DFT results

SnCSi6 (space group Pmm2, #25)
functional: HSE06
estimated Vickers hardness (empirical correlation): 9.930 GPa
longitudinal wave velocity of the polycrystalline aggregate: 7.404 km s⁻¹
polycrystalline shear wave velocity: 4.416 km s⁻¹
Debye temperature ΘD from the average sound velocity: 551.0 K

Zn3CdS3Se (space group R3m, #160), shear strain of +1.5% between the [0001] and [11-20] directions
functional: optB86b-vdW
theoretical minimum vertical band gap: 1.162 eV

NbSrNO2 (space group I4cm, #108), ε_[110] = +0.5%, uniaxial
functional: HSE06
theoretical VBM–CBM gap: 2.7 eV
measured: unstrained NbSrNO2 (alloy, I4/mcm): band gap 1.9 eV (optical absorption edge)

PtCu3 (space group Pm-3m), -1.2% biaxial strain in the (001) plane
functional: MEAM (force field)
remark: without LO-TO splitting
ω_max(Γ): 207 1/cm

TaCrBa2O6 (space group Fm-3m, #225)
functional: SevenNet-l3i5 (machine-learned potential)
remark: not the ground state
volume: 14 Å^3/atom

Sn3S5Se (space group P31m, #157), biaxially strained by +1.5% in the (0001) plane, cell otherwise fixed
functional: rVV10
remark: without LO-TO splitting
ω_max(Γ): 294 1/cm

HgCu2Br2ClI (space group P1, #1)
functional: PBEsol
electron effective mass m*: 0.17 mₑ

SnGe3C4 (space group Amm2, #38)
functional: SOGGA11
highest Γ-point phonon frequency of the simulation cell: 792.1 1/cm
mixing enthalpy with respect to P42/mnm GeC and P42/mnm SnC: 48.53 meV per atom

Zn5Cu4 (space group I4/mmm), at 8 GPa
functional: SevenNet-l3i5 (machine-learned potential)
remark: doubtful: it relaxed to a cell whose proportions differ from the given one's by over 8%; without LO-TO splitting
ω_max(Γ): 220 1/cm

hcp Ir (space group P6_3/mmc, #194), biaxially strained by +3.6% in the (11-20) plane, cell otherwise fixed
functional: MEAM (force field)
remark: without LO-TO splitting
ω_max(Γ): 227 1/cm

Al5PBi2Sb2 (space group R3m, #160), +1.6% equibiaxial strain in (0001)
functional: PET-OMat-S (machine-learned potential)
volume: 30 Å^3/atom

CdCaOSe (space group P6_3mc, #186)
functional: MACE-MPA-0 (machine-learned potential)
bulk modulus B: 59 GPa

SnInNaF6 (space group P312, #149)
functional: HSE06
theoretical minimum vertical band gap: 4.639 eV

WMn2Ga (space group Fm-3m)
functional: LDA
net magnetization: 0.1 Bohr magnetons per atom

Ta2As (space group P-62m, #189)
functional: PBEsol
E_f: -0.3 eV atom⁻¹

Sr2RuTlO6 (space group Fm-3m)
functional: HSE06
remark: not the ground state
volume: 14 Å^3/atom

gahnite (Al2ZnO4), ε_[111] = -0.75%, uniaxial
functional: DD-PBE0
theoretical VBM–CBM gap: 7.4 eV

Au7Cu (space group Fm-3m)
functional: PET-OMat-S (machine-learned potential)
E_f: 0.0 eV atom⁻¹

ZnCd3S4 (space group P-43m, #215)
functional: LDA
volume: 22 Å^3/atom

Zn3SnMgO5 (space group Imm2, #44)
functional: PBEsol
volume: 13 Å^3/atom

TaLi3O4 (space group C2/m, #12), -2% equibiaxial strain in (001)
functional: LMBJ
theoretical minimum vertical band gap: 4.003 eV
measured: unstrained TaLi3O4 (alloy, Fm-3m): smallest direct gap 4.95 eV (diffuse reflectance)

GaGeSb (space group R-3m, #166)
functional: PBEsol
bulk modulus B: 55 GPa

Sn2HfSc3C2 (space group P3m1, #156)
functional: HSE06
theoretical VBM–CBM gap: 0.0 eV

BaSr3AsSe2I (space group Pm)
functional: r2SCAN
volume: 35 Å^3/atom